Simulation summary

With DFT-LDA, we obtain for Ga1 In1 N2 (P3m1, No. 156) (biaxially strained by -0.75% in the (0001) plane) an elastic strain energy of 1.506 meV per atom and an average in-plane normal stress (+ tensile, − compressive) of -2.474 GPa.
With GGA-PBEsol, we obtain for Ge1 Mn2 Ni4 Zn1 (C2/m, No. 12) (+1.2% uniaxial strain parallel to [001]) an average volume per atom of 12 Å3/atom.
With SevenNet-l3i5 (machine-learned potential), we obtain for Cd1 S2 Zn1 (P4̄m2, No. 115) (biaxially strained by +1% in the (110) plane) an elastic strain energy of 0.828 meV per atom and an average in-plane normal stress (+ tensile, − compressive) of 0.573 GPa.
Calculations on wurtzite SiGe with DFT-LDA yield an average volume per atom of 21 Å3/atom.
Calculations on Al1 Bi1 O2 Te1 (I4mm, No. 107) with DFT-LDA yield a ΔEf of -1.5 eV per atom.
With r2SCAN meta-GGA, we obtain for Ge3 Sn1 (P4̄m2, No. 115) (-1% uniaxial strain parallel to [110]) a near-Fermi-level density of states (DOS, window half-width ≈ 0.2 eV) of 0.025 states/eV per atom.
With r2SCAN meta-GGA, we obtain for BaSrHf2O6 (P4/mmm) (+1% uniaxial strain along [001]) a calculated minimum direct energy gap of 4.489 eV.
Calculations on NbWO4 (Cmmm) (-2.4% uniaxial strain along [100], other dimensions held) with r2SCAN meta-GGA yield an elastic strain energy of 14.69 meV per atom and a longitudinal stress in uniaxial tension (+) or compression (−) of -17.72 GPa.
Calculations on a sheet of SnPtS2Se2 (+1.6% biaxial strain in its plane) with GGA-PBE yield a mean distance to the closest neighbouring atom of 2.506 Å, a distance between the outermost atomic planes of 3.073 Å, a minimum distance from Sn to its nearest neighbors of 2.618 Å and a longest center-to-vertex distance in the Sn coordination polyhedron of 2.723 Å.
Experiment gives InGa3N4 (alloy, P63mc) a band gap of 2.55 eV (film, 105 nm, 295 K, optical transmission). With HSE06@PBE, we obtain for InGa3N4 (P-4m2) a calculated E_gap of 2.0 eV.
With PET-OMAD-S (machine-learned potential), we obtain for As2Se5 (Fdd2) a lowest ω_opt(Γ) (< 0 if imaginary) of 21.62 1/cm.
With SCAN, we obtain for a sheet of SnSSe (+2.4% biaxial strain in its plane) (remark: doubtful) an ionization energy of 6.6 eV.